First-principles data

SrCaZn2Si2 (space group P-3m1) was studied in MACE-MPA-0 (machine-learned potential), where its average volume per atom equals 22.6 Å³ per atom.
Within SevenNet-0 (machine-learned potential), FePtNi2 (space group P4/mmm) is found to have an average volume per atom of 12.4 Å³ per atom.
hcp Co (space group P6_3/mmc, hexagonal) was studied in rMS-RPBEl, where its average volume per atom equals 10.6 Å³ per atom. Experiment gives it a volume of 11.08 Å³/atom (diffraction).
Within hybrid DFT (HSE06), monoclinic bismuth gallium oxide (BiGaO3) (space group Cm, monoclinic) is found to have an average volume per atom of 13.2 Å³ per atom.
tetragonal ordered Cd0.8Zn0.2Se (space group I-4m2, tetragonal) was studied in DFT-PBEsol, where its average volume per atom equals 26.9 Å³ per atom.
Within HSE06+D3(BJ), rhombohedral WSSe (space group R3m, rhombohedral) ((0001) biaxial strain, ε = +1.5%) is found to have an average volume per atom of 18.1 Å³ per atom.
cubic intermetallic MnFe2In (space group Fm-3m, cubic) was studied in DFT (r2SCAN), where its average volume per atom equals 15.0 Å³ per atom.
monoclinic barium lead copper oxide (BaPbCu4O6) (space group C2/m, monoclinic) was studied in DFT-PBEsol, where its average volume per atom equals 14.1 Å³ per atom.
monoclinic BeZnHg4Se4Te2 (space group Cm, monoclinic) (at a pressure of 4 GPa) was studied in DFT-PBEsol, where its average volume per atom equals 25.2 Å³ per atom.
Within r²SCAN+SOC, rhombohedral intermetallic Sr2MgAu (space group R3m, rhombohedral) is found to have an average volume per atom of 37.2 Å³ per atom.
orthorhombic yttrium indium telluride (YInTe2) (space group Amm2, orthorhombic) was studied in MS-PBEl, where its average volume per atom equals 29.0 Å³ per atom.
hexagonal gadolinium copper oxide (GdCuO2) (space group P6_3/mmc, hexagonal) was studied in DFT (r2SCAN), where its average volume per atom equals 16.0 Å³ per atom.
Within r²SCAN+D4, BaLaAuS2Se (space group Cmcm) is found to have an average volume per atom of 27.1 Å³ per atom.
CaTiF6 (space group Fm-3m) was studied in DFT-PBEsol, where its average volume per atom equals 17.4 Å³ per atom. Experimentally, CaTiF6 (R-3m) has a volume of 16.99 Å³/atom (diffraction).
Within DFT-PBEsol, orthorhombic yttrium rhodium carbide (YRhC2) (space group Amm2, orthorhombic) is found to have an average volume per atom of 13.0 Å³ per atom.
monoclinic potassium rubidium palladium oxide (KRbPdO2) (space group C2/m, monoclinic) was studied in TM, where its average volume per atom equals 16.9 Å³ per atom.
VTaNb (space group I4mm) was studied in DFT (r2SCAN), where its average volume per atom equals 16.5 Å³ per atom.
Within hybrid DFT (HSE06), tetragonal intermetallic TaTi2Al4 (space group I4/mmm, tetragonal) is found to have an average volume per atom of 16.1 Å³ per atom.
Within DFT (r2SCAN), orthorhombic intermetallic BaMgAg2Ga (space group Imm2, orthorhombic) is found to have an average volume per atom of 24.9 Å³ per atom.
Within DFT-PBEsol, AuIn2 (space group Fm-3m) is found to have an average volume per atom of 23.3 Å³ per atom. Experimentally, it has a volume of 22.91 Å³/atom (diffraction).
Within hybrid DFT (HSE06), Sr3CaS4 (space group P4/mmm) is found to have an average volume per atom of 26.5 Å³ per atom.
tetragonal Ca8SnGeP2 (space group I4/mmm, tetragonal) (at a pressure of 3 GPa) was studied in DFT (r2SCAN), where its average volume per atom equals 27.8 Å³ per atom.
Within hybrid DFT (HSE06), rhombohedral YOF (space group R-3m) is found to have an average volume per atom of 13.1 Å³ per atom. Experimentally, it has a volume of 13.10 Å³/atom (diffraction).
cubic intermetallic NiAl (space group P2_13, cubic) was studied in MACE-MPA-0 (machine-learned potential), where its average volume per atom equals 12.3 Å³ per atom. Experimentally, NiAl (Pm-3m) has a volume of 11.96 Å³/atom (diffraction).
tetragonal B2PAs (space group P-4m2, tetragonal) was studied in DFT (r2SCAN), where its average volume per atom equals 12.6 Å³ per atom.
rhombohedral tantalum sulfide (TaS2) (space group R-3m, rhombohedral) (uniaxially strained by -2.4% along [1-100]) was studied in HSE06+D3(BJ), where its average volume per atom equals 18.1 Å³ per atom. Experimentally, unstrained TaS2 (Fmm2) has a volume of 35.06 Å³/atom (diffraction).
tetragonal intermetallic ScHf2Ir3 (space group P4/mmm, tetragonal) was studied in hybrid DFT (HSE06), where its average volume per atom equals 17.1 Å³ per atom.
Within PET-OMAD-S (machine-learned potential), tetragonal yttrium gallium germanide (YGa2Ge2) (space group I4/mmm, tetragonal) is found to have an average volume per atom of 20.0 Å³ per atom.
Within PBEsol+D3(BJ), monoclinic ordered GaSe0.25S0.75 (space group Cm, monoclinic) is found to have an average volume per atom of 21.0 Å³ per atom.
Within r²SCAN+D3(BJ)-ATM, orthorhombic Ga6PAs5 (space group C222, orthorhombic) is found to have an average volume per atom of 22.1 Å³ per atom.
Within PET-OMat-S (machine-learned potential), rhombohedral AlBP2 (space group R3m, rhombohedral) is found to have an average volume per atom of 16.2 Å³ per atom.
Within HSEsol, L10 CoPt (remark: doubtful: the cell isn't fully relaxed) is found to have an average volume per atom of 13.8 Å³ per atom. Measurements on CoPt (P4/mmm) find a volume of 13.34 Å³/atom (diffraction).